| Compound | Space group | Functional | r2SCAN band gap with spin-orbit coupling [eV] | lab value |
|---|---|---|---|---|
| BaGe2P2 | P42mc | r²SCAN+SOC | 0.87 | - |
| CsK3Tl2Br6 | C2/m | r²SCAN+SOC | 3.80 | - |
| Zn$_3$AsP | P2$_1$/m | r²SCAN+SOC | 0.12 | - |
| ordered Cu$_3$Ta$_{0.5}$Nb$_{0.5}$Te$_4$ | P$\bar{4}$m2 | r²SCAN+SOC | 1.04 | - |
| TeO3 | C2/m | r²SCAN+SOC | 2.86 | TeO3 (VF3-type rhombohedral (phase I, beta-TeO3), R-3c): band gap 3.25 eV (powder) |
| C$_{15}$H$_{13}$BrN$_2$O | P2$_1$ | r²SCAN+SOC | 3.37 | - |
| C30H30N2O16Y2 | P-1 | r²SCAN+SOC | 3.51 | - |
| C$_4$H$_{10}$TeS$_2$Br$_4$ | P1 | r²SCAN+SOC | 2.21 | - |